First-principles data

[rVV10] Ca2FeO3Br (space group #129) (remark: not the ground state): atomic volume = 15.7 Å³/atom
[DFT-PBEsol] K9NTe3 (space group Pm-3m): atomic volume = 35.9 Å³/atom
[WC] Na2PbSiSe4 (space group #121): atomic volume = 30.8 Å³/atom
[optPBE-vdW] YCuGe (space group P-6m2): atomic volume = 19.5 Å³/atom
[DFT-PBEsol] ZrAlGe (space group #63): atomic volume = 17.9 Å³/atom
[DFT (r2SCAN)] In2O3 (space group #12), at 2 GPa: atomic volume = 12.2 Å³/atom; vs measured: In2O3 (R-3c) at ambient pressure: volume 12.61 Å³/atom (diffraction)
[DFT (LDA)] ZrTaRu2 (space group #123), +2.4% uniaxial strain along [100]: atomic volume = 15.9 Å³/atom
[r2SCAN+D4+SOC] Cu2Te (space group #63), -2% biaxial strain in the (010) plane: atomic volume = 19.1 Å³/atom
[PET-OMat-S+D3(BJ) (machine-learned potential)] monoclinic Cu2SiS3 (space group #9): atomic volume = 17.1 Å³/atom
[OFR2] MoV2N (space group #129): atomic volume = 11.5 Å³/atom
[hybrid DFT (HSE06)] AgZnBi (space group #12): atomic volume = 22.9 Å³/atom
[HISS] Hf2ZrVN4 (space group #47), at 12 GPa: atomic volume = 10.8 Å³/atom
[DFT (r2SCAN)] Sc2PdSb3 (space group #115), +0.75% biaxial strain in the (001) plane: atomic volume = 23.0 Å³/atom
[SevenNet-l3i5 (machine-learned potential)] HgCdSSe (space group Cm): atomic volume = 28.5 Å³/atom
[DFT-PBEsol] LaCrH6 (space group #166) (remark: not the ground state): atomic volume = 9.0 Å³/atom
[DFT-PBEsol] Cu2CaGeTe4 (space group #42): atomic volume = 29.6 Å³/atom
[MACE-MPA-0 (machine-learned potential)] NiAgRu3 (space group #8): atomic volume = 14.1 Å³/atom
[vdW-DF2] C28H16N2 (space group #15), at 1.5 GPa: atomic volume = 9.6 Å³/atom; vs measured: C28H16N2 (C2/c) at ambient pressure: volume 10.38 Å³/atom (190 K, diffraction)
[hybrid DFT (HSE06)] Co9CuSn2 (space group #164) (remark: doubtful): atomic volume = 13.4 Å³/atom
[PET-OMat-S (machine-learned potential)] W2MoCo2Si4 (space group #156): atomic volume = 15.1 Å³/atom
[WC] rutile SnO2: atomic volume = 12.6 Å³/atom; vs measured: volume 11.97 Å³/atom (diffraction)
[DFT (LDA)] SiTe2 (space group Pa-3): atomic volume = 25.6 Å³/atom
[hybrid DFT (HSE06)] Ga4AlAsP4 (space group #44): atomic volume = 20.8 Å³/atom
[LC-ωPBE] Sr2Ti2SnO8 (space group #12): atomic volume = 13.8 Å³/atom